DFT results

Task: estimate the GGA-PBEsol result for HgPbSSe in P2/m (at 4.5 GPa) (remark: doubtful: the reference from which the result counts may be unsound).
Answer: dilatation ΔV/V -32.26 %

Task: estimate the r²SCAN result for Y4ScP5 in I4/m.
Answer: V/N 22.1 Å3/atom

Task: estimate the WC result for CoPtPd2 in I-4m2.
Answer: D(E) averaged from about 0.2 eV below to about 0.2 eV above EF 1.223 states/eV per atom, mean Fermi velocity ⟨vF⟩ 2.893 10⁵ m/s, spin polarisation in the vicinity of the Fermi level -46.11 % and largest single-site spin moment (m_max) 2.069 μB

Task: estimate the DFT-LDA result for InMoN2 in R-3m (remark: doubtful: it includes the strain energy of another functional's geometry).
Answer: ΔHf -0.40 eV atom⁻¹

Task: estimate the HSE06+BSE result for beta-TaLi3O4.
Answer: exciton binding energy (lowest direct state) 1.250 eV, energy of the first bright exciton 5.055 eV and n(589 nm) with excitonic effects 2.014

Task: estimate the optB86b-vdW result for alpha-Sr2VO4 in I4/mmm.
Answer: magnetic moment per atom 0.12 Bohr magnetons per atom

Q: What does revM11 give for ordered Mg0.5Cd0.5Te in Amm2, No. 38 (uniaxial ε_[010] = +3%, ε⊥ = 0)?
A: The theoretical band gap Eg is 6.17 eV.

Q: What does PBEsol+D3(BJ) give for Cu2MgF12 in P-4m2, No. 115 (at 0.5 GPa)?
A: The V/N is 12.3 Å3/atom.

Q: What does MACE-MPA-0 (machine-learned potential) give for Sc2AsBi in P4/mmm, No. 123?
A: The min. optical phonon freq. at Γ (imag. as negative) is 56.48 cm⁻¹.

Task: estimate the HSE result for akimotoite (MgSiO3) (uniaxial strain ∥ [1-100]: -3%).
Answer: V/N 8.6 Å3/atom
Experiment gives unstrained MgSiO3 (R-3) a volume of 8.75 Å³/atom (diffraction).

Q: What does SevenNet-l3i5 (machine-learned potential) give for AlPtLaGe in Cmcm, No. 63?
A: The ΔHf is -1.09 eV atom⁻¹.

Task: estimate the TASK result for InScTe3 in Cmc21, No. 36.
Answer: me* 0.47 m_e